Computed values

When AlMn2CrN [#123] is calculated with GGA-PBE (remark: doubtful), the average volume per atom is 10.9 Å³ per atom.

When a nanosheet of Sn2NBr (uniaxial strain of +1.6% in the sheet plane, transverse to the shortest primitive vector, no Poisson relaxation) is calculated with GGA-PBE, the electron affinity is 4.72 eV.

When SbScSe2Te [R3m] is calculated with PBE+D3(BJ), the elastic stiffness coefficient c33 is 59.98 GPa, the elastic stiffness coefficient c44 is 28.00 GPa and the VRH Poisson's ratio is 0.233.

We ran PBE+rVV10L on SrZnH4 [P4/mmm] and found that its DOS within ~0.2 eV of E_F is 0.120 states/eV per atom.

When CSn3O8 [#160] is calculated with GGA-PBEsol, the average volume per atom is 22.6 Å³ per atom.

When Si5GeSb8 [Pm] (+3% uniaxial strain along [100], other dimensions held) is calculated with SCAN (remark: doubtful), the DOS within ~0.4 eV of E_F is 0.301 states/eV per atom.

We ran DFT-LDA on huntite-type Fe3LaB4O12 (remark: not the ground state) and found that its net spin moment is 0.75 μB/atom.

When CoRu [R-3m] (on the lattice of CoFe) is calculated with GGA-PBEsol, the net spin moment is 0.00 μB/atom.

When MgS [#186] is calculated with GGA-PBE, the direction-averaged hole mass m_h (harmonic mean) is 0.769 mₑ.

When Ge3C [P3m1] is calculated with GGA-PBEsol, the E_f is 0.57 eV/atom.

When CrB2 [#194] (at 8 GPa) is calculated with GGA-PBEsol, the unit cell dimension a is 2.868 angstrom, the length of lattice vector c is 12.62 angstrom, the density is 5.439 g/cc and the mean nearest-neighbor separation is 1.835 angstrom. In the lab, CrB2 (P6/mmm) at ambient pressure shows a density of 5.22 g/cm³ (pycnometry).

We ran DFT-LDA on FeBN2 [#187] and found that its DOS at E_F is 0.371 states/eV per atom and its avg. Fermi velocity v_F is 3.522 10⁵ m/s.

When BiAgAuPd [#166] is calculated with MACE-MPA-0 (machine-learned potential), the average volume per atom is 20.0 Å³ per atom.

When Ge2N2O [#36] is calculated with PBE+D3(BJ), the incompressibility is 71 GPa.

When ZnTe [Cmcm] is calculated with GGA-PBEsol, the density is 7.002 g/cc, the mean nearest-neighbor separation is 2.837 angstrom, the unit cell dimension a is 3.994 angstrom, the b-axis length is 6.949 angstrom, the length of lattice vector c is 6.596 angstrom and the mean bond length between the Zn site and its 8 nearest neighbours is 2.954 angstrom. Measurements on ZnTe (F-43m) find a density of 5.64 g/cm³ (300 K).

When a nanosheet of BiSb3S6 is calculated with HSE06@PBE, the calculated direct band gap is 1.480 eV.

When YGe2SbTe5 [#156] (at 2 GPa) is calculated with GLLB-SC, the direction-averaged hole mass m_h (harmonic mean) is 0.108 mₑ.

When rock-salt ZrN [#225] is calculated with r2SCAN+rVV10, the DOS within ~0.2 eV of E_F is 0.322 states/eV per atom and the avg. Fermi velocity v_F is 10.52 10⁵ m/s.

When Nb3Ti4ZrN8 [#160] is calculated with PET-OMAD-S (machine-learned potential), the incompressibility is 267 GPa.

We ran BLYP on cubic perovskite BiKO3 (remark: without LO-TO splitting) and found that its ω_max(Γ) is 439 cm⁻¹.

We ran EAM (force field) on Cu5Fe3 [#25] and found that its G_VRH is 38.14 GPa and its modulus of elasticity (Hill average) is 104.6 GPa.

We ran GGA-PBE on AlLaO3 [#140] (uniaxial strain ∥ [001]: -1%) and found that its average volume per atom is 11.1 Å³ per atom. When unstrained AlLaO3 (Pm-3m) is measured, the volume is 11.11 Å³/atom (diffraction).

We ran HSE06@PBE on Sn5ZnO6 [#99] and found that its calculated band gap is 0.99 eV.

When TlScSeTe [#160] is calculated with GGA-PBE, the direction-averaged hole mass m_h (harmonic mean) is 0.225 mₑ.